PBEsol gives In2NAs in Pmc2_1 a volume per atom of 21.0 Å³ per atom.
HSE06 gives Ir3YB2 in P6/mmm a volume per atom of 13.2 Å³ per atom. When Ir3YB2 (C2/m) is measured, the volume is 13.18 Å³/atom (diffraction).
HISS predicts that A15-type V3Ge (+1.2% strain applied along the [110] axis) has a volume per atom of 13.0 Å³ per atom. In the lab, unstrained V3Ge (Pm-3n) shows a volume of 13.65 Å³/atom (diffraction).
r2SCAN predicts that PbMgPAs in I2_12_12_1 has a volume per atom of 27.8 Å³ per atom.
r2SCAN+D3(BJ) predicts that Cu2InSiS4 in I-42m has a volume per atom of 19.4 Å³ per atom.
PBEsol predicts that InAg2BS4 in I-4 (+3% (001) biaxial strain) has a volume per atom of 19.9 Å³ per atom.
r2SCAN gives Li2SiSe3 in Imm2 a volume per atom of 22.7 Å³ per atom.
Tersoff (force field) predicts that alpha-cristobalite SiO2 in P41212 has a volume per atom of 15.3 Å³ per atom. Experimentally, SiO2 (P41212) has a volume of 14.35 Å³/atom (diffraction).
PBEsol predicts that MoSi2-type ZnTi2 in I4/mmm has a volume per atom of 15.7 Å³ per atom.
MACE-MPA-0+D3(BJ) (machine-learned potential) predicts that TiSn2S2Se4 in P-3m1 (+1.5% (0001) biaxial strain) has a volume per atom of 23.7 Å³ per atom.
r2SCAN predicts that Hg3BeSe2Te2 in Pmm2 has a volume per atom of 28.8 Å³ per atom.
PBEsol predicts that Na6AsPS8 in Pm has a volume per atom of 26.3 Å³ per atom.
MACE-MPA-0 (machine-learned potential) gives MgZrO3 in R-3c a volume per atom of 12.5 Å³ per atom.
vdW-DF3-opt2 gives Cd3S2Se in Immm a volume per atom of 21.2 Å³ per atom.
r2SCAN+rVV10 predicts that W2TaS2Se4 in P3m1 has a volume per atom of 20.3 Å³ per atom.
PET-OMAD-S+D3(BJ) (machine-learned potential) predicts that Zn3AsBr3 in Pm has a volume per atom of 25.5 Å³ per atom.
r2SCAN gives AlAgTi in Immm a volume per atom of 16.4 Å³ per atom.
PBEsol predicts that Ga2Ag3Ca in Cmmm (+2% (001) biaxial strain) has a volume per atom of 19.5 Å³ per atom.
optB88-vdW predicts that NbBiO4 in C2 has a volume per atom of 15.7 Å³ per atom. In experiments on NbBiO4 (P-1), the volume is 13.55 Å³/atom (diffraction).
optB88-vdW gives Mo4SiCN2 in Pmm2 a volume per atom of 11.6 Å³ per atom.
LDA predicts that alpha-PbO (+1.5% strain applied along the [001] axis) has a volume per atom of 19.1 Å³ per atom. In experiments on unstrained PbO (P4/nmm), the volume is 19.67 Å³/atom (182 K, diffraction).
r2SCAN+D3(BJ) predicts that AgK2CsO2 in I4/mmm has a volume per atom of 23.3 Å³ per atom.
PET-MAD-S 1.6 (machine-learned potential) gives Zr6Ti4CuAg in I4/mmm a volume per atom of 19.9 Å³ per atom.
r2SCAN+rVV10+SOC gives Pb3CdTe2S2 in Pmmm a volume per atom of 28.8 Å³ per atom.